According to DFT-PBEsol, a 2D form of MoSeTe has a computed band-gap energy of 1.40 eV.
According to HISS+SOC, the zirconium niobium germanide Zr$_2$Nb$_2$Ge$_3$ [C2/m, monoclinic] (+1.5% biaxial strain in the (001) plane) has a computed band-gap energy of 0.00 eV.
According to DFT-PBEsol, intermetallic WIr$_2$Ga [P4/mmm, tetragonal] has a lowest zone-center optical phonon frequency (negative if imaginary) of 99.09 cm⁻¹.
At the HSE06+D3 level, C$_5$H$_9$NSe$_3$S [P1, triclinic] shows a computed band-gap energy of 2.65 eV.
At the DFT (LDA) level, Mg3Cd4Se7 [R3m] shows a m$_e$* of 0.09 m₀.
At the GAM level, the yttrium scandium nitride YSc$_7$N$_8$ [R-3m, rhombohedral] (remark: doubtful: it includes the strain energy of another functional's geometry) shows an E$_{form}$ of -1.23 eV atom⁻¹.
At the DFT-r2SCAN level, HgKN3O6 [R3, no. 146] (remark: without LO-TO splitting) shows a highest phonon wavenumber at q = 0 (without LO–TO splitting) of 1389 cm⁻¹.
At the DFT (LDA) level, ordered ScP$_{0.5}$Sb$_{0.5}$ [P6$_3$/mmc, hexagonal] shows a mean atomic volume of 20.5 Å³ per atom.
At the DFT-r2SCAN level, the yttrium tantalum oxide Y$_3$TaO$_7$ [Cmcm, orthorhombic] (-2% biaxial strain in the (010) plane) shows a mean atomic volume of 12.9 Å³ per atom. Experimentally, unstrained Y3TaO7 (C2221) has a volume of 13.17 Å³/atom (diffraction).
At the DFT-r2SCAN level, LaFeO3 [Imma] (-1.6% biaxial strain in the (001) plane) shows a mean atomic volume of 12.0 Å³ per atom. Experiment gives unstrained LaFeO3 (Pnma) a volume of 12.10 Å³/atom (50 K, diffraction).
At the DFT-r2SCAN level, the hafnium tantalum vanadium carbide HfTaV$_2$C$_4$ [C2/m, monoclinic] shows a unit cell dimension a of 10.17 angstrom, a b-axis length of 3.090 angstrom, a length of lattice vector c of 5.360 angstrom, a ρ$_{calc}$ of 10.21 g/cc, an avg. NN distance r$_{NN}$ of 2.139 angstrom and a ∠(a, c) of the conventional cell of 100.2 degrees.
At the LAK level, Sc$_2$SiS [R-3m, rhombohedral] (remark: doubtful: it includes the strain energy of another functional's geometry) shows an E$_{form}$ of -1.34 eV atom⁻¹.
At the DFT-PBEsol level, the titanium indium nitride Ti$_2$InN [P6$_3$/mmc, hexagonal] (+0.8% biaxial strain in the (10-10) plane) shows a mean atomic volume of 14.2 Å³ per atom.
According to DFT-r2SCAN, 21R-SiC [R3m] has a mean atomic volume of 10.3 Å³ per atom. Experiment gives SiC (P3m1) a volume of 10.34 Å³/atom (diffraction).
At the DFT-r2SCAN level, 2H-indium arsenide (+1% uniaxial strain along [0001]) shows a strain energy of 0.859 meV per atom and a uniaxial stress σ (positive in tension) of 1.019 GPa.
According to evGW@r²SCAN, the cesium chloride CsCl$_3$ [R-3m, rhombohedral] has a computed band-gap energy of 7.14 eV.
According to MACE-MPA-0 (machine-learned potential), Zr$_2$Si$_3$C$_5$ [I-4m2, tetragonal] has a mean atomic volume of 12.6 Å³ per atom.
At the MACE-MPA-0 (machine-learned potential) level, ordered Sr$_{0.5}$Ca$_{0.5}$O$_2$ [C2/m, monoclinic] (remark: doubtful: it relaxed to a cell whose proportions differ from the given one's by over 8%) shows a Voigt–Reuss–Hill shear modulus of 36.53 GPa, a Young's modulus E in the Hill approximation of 96.43 GPa, a Hill-averaged Poisson ratio of 0.320, a polycrystalline longitudinal elastic wave velocity v$_l$ of 6.121 km/s, a polycrystalline transverse sound velocity of 3.151 km/s and a Debye temperature derived from elastic moduli of 431.6 K.
At the SOGGA11-X level, copper(III) fluoride (CuF$_3$) [C2/m, monoclinic] (+4.5% shear strain between [010] and [001]) shows a magnetic moment per atom of 0.50 μ_B/atom.
At the DFT-r2SCAN level, the cobalt nickel oxide CoNi$_5$O$_8$ [F-43m, cubic] (+2% biaxial strain in the (111) plane) (remark: doubtful: the cells may be in different spin or electronic states, so their differences needn't come from the stated change) shows a density of states within about 0.4 eV of the Fermi energy of 0.749 states/eV per atom, a spin polarization ratio near the Fermi energy of 34.98 % and a maximum local spin moment of 2.365 μ_B.
At the MACE-MPA-0 (machine-learned potential) level, UPdCu4 [F-43m] shows a Voigt–Reuss–Hill shear modulus of 52.89 GPa, a Young's modulus E in the Hill approximation of 139.2 GPa, a C11 of 195.3 GPa, a C12 of 91.68 GPa, a C44 of 53.61 GPa and a Hill-averaged Poisson ratio of 0.316.
According to DFT-HSE06, ordered AlP$_{0.5}$As$_{0.5}$ [P-3m1, trigonal] has a computed band-gap energy of 0.00 eV.
At the DFT-PBEsol level, intermetallic Zr$_2$CrMnCo$_2$ [Cmcm, orthorhombic] (+1.5% biaxial strain in the (100) plane) (remark: doubtful) shows a magnetic moment per atom of 0.14 μ_B/atom.
According to MACE-MPA-0 (machine-learned potential), the lithium manganese oxide Li$_7$Mn$_5$O$_{12}$ [P2/m, monoclinic] has a mean atomic volume of 9.2 Å³ per atom.
At the PET-MAD-S 1.6 (machine-learned potential) level, Pb2SnZnSe4 [P4/mmm] shows a C44 of 13.56 GPa, a Hill-averaged Poisson ratio of 0.288, a polycrystalline longitudinal elastic wave velocity v$_l$ of 3.348 km/s, a polycrystalline transverse sound velocity of 1.826 km/s and a Debye temperature derived from elastic moduli of 202.5 K.
According to PET-OMat-S (machine-learned potential), strontium nitride iodide (Sr$_2$NI) [R-3m, rhombohedral] has a mean atomic volume of 27.5 Å³ per atom. Experiment gives it a volume of 26.69 Å³/atom (150 K, diffraction).
At the N12-SX level, Pb$_2$ZnS$_2$Se [Cmc2$_1$, orthorhombic] (-1% biaxial strain in the (001) plane) shows a computed minimum direct band gap of 2.308 eV.
According to DFT-PBEsol, AuAlSiSe$_4$ [I-4, tetragonal] has a directionally averaged hole effective mass (harmonic mean) of 1.097 m₀, a Voigt–Reuss–Hill shear modulus of 22.89 GPa, a Young's modulus E in the Hill approximation of 58.24 GPa, a C11 of 60.82 GPa and a C12 of 30.82 GPa.
At the DFT (LDA) level, MgB$_2$GeO$_6$ [R-3, rhombohedral] (+3% shear strain between [1-100] and [0001]) shows a directionally averaged hole effective mass (harmonic mean) of 1.512 m₀, a strain energy of 1.931 meV per atom and a σ$_{shear}$ of 2.416 GPa.
According to DFT-HSE06, intermetallic Ta$_5$WMn$_4$ [P4/mmm, tetragonal] (at 3 GPa) has a density of states within about 0.2 eV of the Fermi energy of 0.348 states/eV per atom.
According to DFT-HSE06, ZnGeSe [P3m1] (on the lattice of HgGeSe) has a density of states within about 0.2 eV of the Fermi energy of 0.174 states/eV per atom and an average Fermi velocity of 5.473 10⁵ m/s.
According to DFT-r2SCAN, the niobium boride Nb$_3$B$_2$ [P4/mbm, tetragonal] (+1.2% biaxial strain in the (001) plane) has a (001) out-of-plane strain of -0.654 %.